compound & space group & system & method & remark & result & experiment \\
\hline
CuLiNaPS$_4$ & I$\bar{4}$, No. 82 & +1.6% biaxial strain in the (001) plane, other dimensions held & GGA-PBEsol & - & frequency of the lowest Γ-point optical mode (negative values denote imaginary frequencies) 68.85 cm⁻¹; direction-averaged optical dielectric constant 5.702; orientationally averaged refractive index in the long-wavelength limit 2.388; double refraction (n$_e$ − n$_o$) -0.009 & - \\
rock-salt ScSe & Fm-3m & +2% biaxial strain in the (001) plane & r²SCAN & - & volume per atom 21.1 A^3/atom & unstrained ScSe (Fm-3m): volume 20.09 Å³/atom (diffraction) \\
SnCdS$_2$ & P4/mmm, No. 123 & - & MS-PBEl & - & volume per atom 22.6 A^3/atom & - \\
chalcopyrite CuBSe2 & I-42d & -1.5% uniaxial strain along [110] & HSE & - & computed direct gap E$_g$,dir 2.483 eV & - \\
PbInTe & R$\bar{3}$m, No. 166 & - & r2SCAN+rVV10 & without LO-TO splitting & top zone-centre optical mode 171 cm⁻¹ & - \\
CsSnTeS2 & P1 & - & GGA-PBEsol & - & ρ 4.164 g/cc; average nearest-neighbor distance ⟨d$_{NN}$⟩ 2.643 Å; a-axis length 7.100 Å; lattice parameter b 7.486 Å; unit-cell parameter c 7.856 Å; nearest-neighbor distance averaged over S atoms 2.269 Å & - \\
V$_2$LuLaO$_8$ & I$\bar{4}$m2, No. 119 & +0.5% biaxial strain in the (001) plane & rMS-RPBEl & - & ΔE vs. the undeformed cell 0.226 meV atom⁻¹; avg. in-plane stress (+ = tension) 0.955 GPa & - \\
Bi$_4$Mg$_4$Rb$_3$K & I4mm, No. 107 & - & PBEsol0 & - & isotropic shear modulus μ (Hill approximation) 13.53 GPa; Young's modulus (Voigt–Reuss–Hill average) 33.55 GPa; frequency of the highest optical mode at Γ in the computed cell 255.4 cm⁻¹; enthalpy of mixing ΔH$_{mix}$ from the P4/nmm end members RbMgBi and KMgBi 1.231 meV atom⁻¹; Poisson's ratio from the Hill-averaged bulk and shear moduli 0.240; longitudinal sound speed in the polycrystalline material 2.824 km/s & - \\
Cd$_5$S$_2$Se$_3$ & R3m, No. 160 & +1% biaxial strain in the (0001) plane & HSE & - & a-axis length 4.312 Å; unit-cell parameter c 51.93 Å; ρ 5.142 g/cc; average nearest-neighbor distance ⟨d$_{NN}$⟩ 2.606 Å; shortest bond length from Cd to its first coordination sphere 2.552 Å; distance from Cd to its farthest first-shell neighbor 2.664 Å & - \\
Zn$_2$PtBaSi & I4mm, No. 107 & - & r²SCAN & - & heat of formation -0.55 eV per atom & - \\
MnAuS$_2$ & R$\bar{3}$m, No. 166 & on the lattice of AuCoS2 & TASK & - & total magnetic moment per atom 0.98 μ_B/atom & - \\
NbGaO$_4$ & C2/m, No. 12 & - & vdW-DF-cx & doubtful: it includes the strain energy of another functional's geometry & heat of formation -2.38 eV per atom & - \\
AlMo$_2$ & I4/mmm, No. 139 & - & GGA-PBEsol & - & θ$_D$ from elastic constants 456.4 K & - \\
GaIn$_4$P$_5$ & I$\bar{4}$, No. 82 & - & HSE & - & heat of formation -0.37 eV per atom & - \\
AlN & Fm$\bar{3}$m, No. 225 & -1% biaxial strain in the (110) plane & PET-OMAD-S+D3(BJ) (machine-learned potential) & - & ΔE vs. the undeformed cell 3.628 meV atom⁻¹; avg. in-plane stress (+ = tension) -7.213 GPa & - \\
Ag$_2$SrSe$_2$ & P$\bar{3}$m1, No. 164 & - & r²SCAN & - & CBM effective mass 0.13 m_e & - \\
PtIn4 & Pm-3m & - & PET-OMat-S (machine-learned potential) & - & heat of formation -0.10 eV per atom & - \\
CdCu$_2$GeS$_4$ & I$\bar{4}$2m, No. 121 & - & HSE & - & computed bandgap 1.65 eV & CdCu2GeS4 (orthorhombic, Pmn21): band gap 2.05 eV \\
epsilon-Co$_3$N & - & - & GGA-PBEsol & - & a-axis length 4.466 Å; unit-cell parameter c 4.276 Å; ρ 8.582 g/cc; average nearest-neighbor distance ⟨d$_{NN}$⟩ 1.847 Å & Co3N (hexagonal close-packed): density 7.92 g/cm³ \\
Ni$_2$Pt$_2$GeSi & P4mm, No. 99 & - & LAK & - & volume per atom 13.6 A^3/atom & - \\
MgCa$_2$B$_2$O$_6$ & C2/m, No. 12 & - & r2SCAN+D3(BJ)-ATM & - & heat of formation -3.09 eV per atom & - \\
Zn$_2$BeCdS$_4$ & P3m1, No. 156 & - & r2SCAN+D3(BJ) & - & heat of formation -0.97 eV per atom & - \\
RbCsSe & F$\bar{4}$3m, No. 216 & - & PET-MAD-S 1.6 (machine-learned potential) & - & volume per atom 47.0 A^3/atom & - \\
Pd$_2$VNb & P4/mmm, No. 123 & - & r²SCAN & doubtful & mean Fermi speed 4.103 10⁵ m/s & - \\
Pt$_2$Ta & I4/mmm, No. 139 & - & MACE-MPA-0 (machine-learned potential) & without LO-TO splitting & top zone-centre optical mode 168 cm⁻¹ & - \\
Sc$_2$Sb & P4/nmm, No. 129 & - & r²SCAN & - & ρ$_{0λ}$ along c 87.13 10⁻¹⁶ Ω m² & - \\
Ti2VC3 & P4/mmm & - & r²SCAN & - & ρ 5.215 g/cc; average nearest-neighbor distance ⟨d$_{NN}$⟩ 2.107 Å; a-axis length 3.020 Å; unit-cell parameter c 12.76 Å; average distance from the Ti site to its 6 nearest neighbors 2.137 Å & - \\
Ga$_2$Ag$_2$SSe$_3$ & C2, No. 5 & +1.6% biaxial strain in the (001) plane & GGA-PBEsol & - & ΔE vs. the undeformed cell 2.812 meV atom⁻¹; avg. in-plane stress (+ = tension) 1.221 GPa & - \\
BeHg3S4 & P-43m & - & PET-MAD-S 1.6 (machine-learned potential) & - & longitudinal sound speed in the polycrystalline material 3.737 km/s; isotropic aggregate V$_S$ 1.848 km/s; θ$_D$ from elastic constants 218.6 K & - \\
CaSr3S4 & P4/mmm & - & GGA-PBEsol & - & frequency of the lowest Γ-point optical mode (negative values denote imaginary frequencies) 63.09 cm⁻¹; direction-averaged optical dielectric constant 4.934; average κ$_L$ at 300 K 8.253 W/m·K; 300 K lattice thermal conductivity (LTC) transverse to the c axis 9.168 W/m·K; c-axis κ$_{lat}$ at 300 K 6.423 W/m·K; isotropic average of the lattice thermal conductivity tensor at 300 K in the absence of isotopic disorder 8.326 W/m·K & - \\
MgZn2S3 & I-4m2 & at 3 GPa & vdW-DF3-opt1 & - & computed direct gap E$_g$,dir 2.520 eV & - \\
NiCdC$_2$O$_6$ & R$\bar{3}$, No. 148 & +2% biaxial strain in the (0001) plane, other dimensions held & PBEsol+DMFT & - & maximum dynamically screened moment of a d shell in the paramagnetic state 1.891 μB; largest instantaneous d-shell moment m$_{inst}$ 1.920 μB & - \\